Computed values

When HgO [P3221] is calculated with DFT (LDA), the atomic volume is 14 Å³ per atom. In experiments on HgO (Imm2), the volume is 16.13 Å³/atom (diffraction).